DFT results

Formula	Symmetry	System	Theory	Remark	Result	observed
cubic CsMnF3	Pm-3m	-	PBE	-	magnetic moment 0.00 μB per atom	-
zirconium tin nitride Zr3Sn3N8	R3m, #160	fixed Zr3Ge3N8 cell	HSE06@PBE	-	theoretical band gap 1.57 eV	-
WMoSe2S2	P3m1, #156	-	HSE06+D3(BJ)	-	theoretical smallest direct gap 1.939 eV	WMoSe2S2 (alloy, P63/mmc): optical gap 1.74 eV (nanostructure, UV-Vis absorbance)
SnGeSi2O8	Immm, #71	-	PBE	-	hole mass (harmonic mean over directions) 1.374 m_e	-
Fe2PtNi intermetallic	R3m, #160	-	EAM (force field)	without LO-TO splitting	highest zone-center phonon 278 cm⁻¹	-
TiVO3	R3c	+1% biaxial strain in the (10-10) plane	r²SCAN	-	volume 10.4 Å³ per atom	-
Ba2CoMoO6	Fm-3m	+2% biaxial strain in the (001) plane	LDA	-	density of states within about 0.2 eV of the Fermi level 0.436 states/eV per atom; spin polarisation near the Fermi level -97.63 %; largest spin moment on one atom 2.544 μB	unstrained Ba2CoMoO6 (Fm-3m): ordered moment 2 μB (for Co, 4 K, neutron diffraction)
BaSiS2F2	Pmn21	on the lattice of PbSiS2F2	rev-vdW-DF2	-	mean distance to the nearest neighbour 2.026 Å; mean distance from the Ba site to its 7 nearest neighbours 2.949 Å	-
GaB3N2As2	Pmm2, #25	-	r²SCAN	-	theoretical band gap 0.40 eV	-
tungsten molybdenum oxide WMoO4	Cmmm, #65	uniaxial ε_[010] = +1.5%, ε⊥ = 0	PBE	-	mean distance to the nearest neighbour 1.996 Å; shortest distance from W to its first shell of neighbours 1.959 Å; longest distance from W to its first shell of neighbours 2.055 Å	-
SiO2	P6422	-	PBEsol	-	volume 14.0 Å³ per atom	volume 13.23 Å³/atom (diffraction)
PtHg2 intermetallic	P4/mmm, #123	-3% [110] uniaxial strain	WC	-	theoretical band gap 0.00 eV	-